Crystal	Space group	System	Theory	Result	experimental value
cubic Pd2CuSn intermetallic	Fm-3m	-	r2SCAN	volume 15.4 Å³ per atom	-
hexagonal Pt2Si3 (platinum silicide)	P6_3/mmc	-	HSE12s	calculated band gap 0.00 eV	-
monoclinic C10H12N2	P2_1/c	at 2 GPa	r²SCAN+D3(BJ)	hole mass (harmonic mean over directions) 1.508 m_e	-
trigonal InO3Si	P-31m	on the lattice of InGeO3	SevenNet-l3i5 (machine-learned potential)	bulk modulus 78 GPa	-
tetragonal SrPtCuGa2 intermetallic	P4/nmm	-	PET-MAD-S 1.6 (machine-learned potential)	bulk modulus 84 GPa	-
monoclinic PtNiSi2 (platinum nickel silicide)	Pm	+0.8% biaxial strain in the (001) plane	LAK	density of states within about 0.4 eV of the Fermi level 0.265 states/eV per atom	-
hexagonal CaAuSb (calcium gold antimonide)	P6_3mc	+2.4% biaxial strain in the (10-10) plane	WC	volume 24.4 Å³ per atom	unstrained CaAuSb (P63/mmc): volume 23.85 Å³/atom (diffraction)
monoclinic CdSe3Te2Zn4	Cm	-0.8% biaxial strain in the (001) plane	Stillinger-Weber (force field)	energy relative to the unstrained cell 1.144 meV/atom; mean in-plane stress, positive in tension -0.884 GPa	-
tetragonal SrMgAg5 intermetallic	I-4m2	+1% biaxial strain in the (001) plane, other dimensions held	PET-MAD-S 1.6 (machine-learned potential)	energy relative to the unstrained cell 1.880 meV/atom; mean in-plane stress, positive in tension 1.423 GPa	-
tetragonal Y2RuPt3Si4 (yttrium ruthenium platinum silicide)	P-4m2	-	PBEsol	volume 16.6 Å³ per atom	-
tetragonal Ta2Co2Ag intermetallic	P4/mbm	-	PBEsol	volume 14.3 Å³ per atom	-
trigonal MgPbSnTe3 (magnesium lead tin telluride)	P3m1	-	evGW0@r²SCAN	calculated smallest direct gap 1.007 eV	-